Simulation summary

PW91 gives the (010) surface of ScAlN2 [C2/m] (7.6 Å film) an electron affinity χ of 3.16 eV.

PET-OMat-S (machine-learned potential) predicts that B2 PdMn has a cell volume per atom of 15.2 Å3/atom. In the lab, it shows a volume of 15.63 Å³/atom (diffraction).

r²SCAN+rVV10 gives titanium nitride a mean density of states in a window of roughly ±0.4 eV centred on EF of 0.397 states/eV per atom, a shear modulus (VRH average) of 193.5 GPa, a VRH-averaged elastic modulus E of 478.4 GPa, an elastic tensor component C11 of 604.8 GPa, an elastic tensor component C12 of 150.4 GPa and an elastic tensor component C44 of 173.9 GPa. In experiments on it, the shear modulus is 173 GPa (Brillouin scattering), the Young's modulus is 350 GPa, the C11 is 625 GPa (cubic), the C12 is 171 GPa (cubic) and the C44 is 170 GPa (cubic).

DFT (PBEsol) predicts that the (001) surface of Co2Ni3 [Immm] (12.2 Å film) has a calculated Eg of 0.00 eV.